Calculated properties

1. copper tin telluride Cu₂SnTe₃ (space group P2₁/m): LDA theoretical bandgap 0.0 eV
2. manganese silver thallium telluride MnAgTl₂Te₄ (space group I-42m): GAM V/N 40 Å³ per atom
3. sodium tantalum vanadium sulfide Na₂TaVS₄ (space group P-62m): HSE06 (remark: doubtful: two programs disagree under PBEsol) imaginary part of the refractive index at 589 nm 1.059
4. cobalt palladium silicide CoPdSi₄ (space group P4/mmm): PBEsol formation enthalpy -0.5 eV atom⁻¹
5. Ru-Co-Ni compound RuCo₃Ni₃ (space group R3m), +1.5% biaxial strain in the (0001) plane: PET-OMat-S (machine-learned potential) V/N 12 Å³ per atom
6. lanthanum orthoferrite (LaFeO₃) (space group P4/mbm): PBEsol (remark: doubtful) V/N 11 Å³ per atom [experiment: LaFeO3 (Pnma): volume 12.11 Å³/atom (diffraction)]
7. ordered SrTe₀.₂₅Se₀.₇₅ (space group Imma): PBEsol configurational energy (P4/mmm ordering taken as zero) -1.423 meV per atom, orientationally averaged effective hole mass (harmonic average) 0.384 m_e
8. cobalt palladium ruthenium germanide CoPd₂RuGe₈ (space group C2): PET-OMat-S (machine-learned potential) incompressibility 115 GPa